Calculated properties

Q: What does DFT-HSE06 give for neutral antisite Zn on the Se sublattice (Zn_Se) (next to 4 Zn) in Zn₂Hg₂Se₃Te in P4̄m2 (32-atom supercell) (remark: doubtful)?
A: The calculated width of the largest electronic gap close to E_F is 0.532 eV, the total magnetization of the cell is 0.499 μB and the maximum site-projected spin moment is 0.046 μB.

Task: estimate the r²SCAN0 result for Mn substituting for Cu in stannite Cu2HgGeS4 in I-42m (1 in 8) (remark: doubtful: the moment doesn't fit the electron count, so bands are partly filled on this k-mesh).
Answer: calculated width of the largest electronic gap close to E_F 1.243 eV, calculated E_LUMO − E_HOMO 0.000 eV, total magnetization of the cell 5 μB and maximum site-projected spin moment 4.473 μB
Measurements on undoped Cu2HgGeS4 (high-temperature orthorhombic, Pmn21) find a band gap of 1.6 eV.

Task: estimate the M11 result for a Te-on-S substitution (Te_S) (5-fold site) in MgLiCsS₂ in C2/m (1 out of 12).
Answer: calculated width of the largest electronic gap close to E_F 7.895 eV and calculated E_LUMO − E_HOMO 7.895 eV

Q: What does GW (G0W0 from r²SCAN) give for neutral antisite Se on the Te sublattice (Se_Te) (site 1 of 3) in SnGe₃SeTe₃ in Pm (32-atom supercell)?
A: The calculated width of the largest electronic gap close to E_F is 0.459 eV and the calculated E_LUMO − E_HOMO is 0.459 eV.

Q: What does DFT-HSE06 give for stannite Cu2ZnGeSe4 in I-42m (remark: doubtful)?
A: The calculated width of the largest electronic gap close to E_F is 0.846 eV.
As measured, Cu2ZnGeSe4 (phase not stated) has a band gap of 1.63 eV (direct).

Task: estimate the DFT-HSE06 result for a N-on-C substitution (N_C) in ScYCS in R3m (1 out of 13).
Answer: calculated width of the largest electronic gap close to E_F 0.377 eV and calculated E_LUMO − E_HOMO 0.000 eV

Task: estimate the DFT-HSE06 result for Ir substituting for Cd in CdCN2 in R-3m (1 in 8).
Answer: calculated width of the largest electronic gap close to E_F 2.531 eV and calculated E_LUMO − E_HOMO 0.000 eV

Q: What does DFT-HSE06 give for FeCaSbO₅ in C2/c?
A: The calculated width of the largest electronic gap close to E_F is 4.078 eV, the calculated E_LUMO − E_HOMO is 4.078 eV and the maximum site-projected spin moment is 3.959 μB.

Q: What does optB88-vdW give for Se substituting for Te (site 3 of 4) in GeBi4Te7 in P-3m1 (1 in 21)?
A: The calculated width of the largest electronic gap close to E_F is 0.536 eV and the calculated E_LUMO − E_HOMO is 0.536 eV.
Experiment gives undoped GeBi4Te7 (layered, alternating Bi2Te3 quintuple and GeBi2Te4 septuple layers, PbBi4Te7 type, P-3m1) a band gap of 0.17 eV (single crystal, 23 K, ARPES).

Task: estimate the DFT-PBEsol result for neutral antisite Ca on the W sublattice (Ca_W) in WCaSr₂N₄ in Pmn2₁ (32-atom supercell) (remark: doubtful).
Answer: calculated width of the largest electronic gap close to E_F 1.879 eV

Task: estimate the DFT-r2SCAN result for InGa2Al2P5 in I-4m2.
Answer: calculated width of the largest electronic gap close to E_F 1.661 eV and calculated E_LUMO − E_HOMO 1.661 eV

Task: estimate the PBEsol0 result for a Se-on-S substitution (Se_S) (next to 2 La, 3 Tl and 1 Y) in Tl₂YLaS₄ in P2/m (1 out of 16).
Answer: calculated width of the largest electronic gap close to E_F 2.748 eV and calculated E_LUMO − E_HOMO 2.748 eV

Task: estimate the DFT-HSE06 result for a neutral missing Pb atom (v_Pb) (site 2 of 2) in CdPb₄S₅ in Immm (30-atom supercell).
Answer: calculated width of the largest electronic gap close to E_F 1.315 eV and calculated E_LUMO − E_HOMO 0.000 eV

Task: estimate the N12-SX result for a neutral O interstitial in Ga5AlN6 in Pm (24-atom cell).
Answer: calculated width of the largest electronic gap close to E_F 3.610 eV and calculated E_LUMO − E_HOMO 3.610 eV

Task: estimate the DSH result for an As-on-Ga substitution (As_Ga) in hexagonal GaYO₃ in P6₃cm (1 out of 6).
Answer: calculated width of the largest electronic gap close to E_F 4.193 eV and calculated E_LUMO − E_HOMO 4.193 eV

Q: What does r²SCANh give for a K-on-Sr substitution (K_Sr) in melilite-type CuSr₂Si₂O₇ (1 out of 8)?
A: The calculated width of the largest electronic gap close to E_F is 2.171 eV, the calculated E_LUMO − E_HOMO is 0.000 eV, the total magnetization of the cell is 5 μB and the maximum site-projected spin moment is 0.836 μB.

Q: What does DFT-HSE06 give for Sb substituting for Sn in Na2CoSnO4 in P2/m (1 in 4) (remark: doubtful: the moment doesn't fit the electron count, so bands are partly filled on this k-mesh)?
A: The calculated width of the largest electronic gap close to E_F is 2.559 eV, the calculated E_LUMO − E_HOMO is 0.000 eV, the total magnetization of the cell is 12 μB and the maximum site-projected spin moment is 2.683 μB.

Task: estimate the HISS result for a Se-on-O substitution (Se_O) (site 1 of 3) in Ruddlesden–Popper Ti₂Sr₃O₇ (1 out of 28).
Answer: calculated width of the largest electronic gap close to E_F 3.169 eV and calculated E_LUMO − E_HOMO 3.169 eV
Experiment gives undoped Ti2Sr3O7 (I4/mmm) a band gap of 3.14 eV (powder, UV-visible diffuse reflectance).

Task: estimate the DFT-r2SCAN result for an As-on-O substitution (As_O) (site 1 of 3) in Ta₂O₅ (ditantalum pentoxide) in Pmmn (As doping level: 5%).
Answer: calculated width of the largest electronic gap close to E_F 1.016 eV and calculated E_LUMO − E_HOMO 1.016 eV
Experimentally, undoped Ta2O5 (phase not stated) has a band gap of 4.2 eV (300 K).

Q: What does r²SCAN+D3(BJ) give for a Sb-on-Rh substitution (Sb_Rh) in RhMgF₆ in R3̄ (1 out of 4)?
A: The calculated width of the largest electronic gap close to E_F is 2.136 eV and the calculated E_LUMO − E_HOMO is 0.000 eV.

Q: What does DFT-HSE06 give for a Sn-on-In substitution (Sn_In) (site 1 of 2) in InScO₃ in R3 (1 out of 8)?
A: The calculated width of the largest electronic gap close to E_F is 4.191 eV and the calculated E_LUMO − E_HOMO is 0.000 eV.

Task: estimate the DFT-HSE06 result for MoWSeTe₃ in P6̄m2.
Answer: calculated width of the largest electronic gap close to E_F 0.808 eV and calculated E_LUMO − E_HOMO 0.808 eV

Task: estimate the r²SCAN0 result for SrAc2S2H4 in I4/mmm.
Answer: calculated width of the largest electronic gap close to E_F 3.149 eV and calculated E_LUMO − E_HOMO 3.149 eV

Q: What does DD-r²SCANH give for a S-on-Br substitution (S_Br) in Fr₄ClBr₃ in Pm3̄m (1 out of 12) (remark: doubtful)?
A: The calculated width of the largest electronic gap close to E_F is 4.349 eV.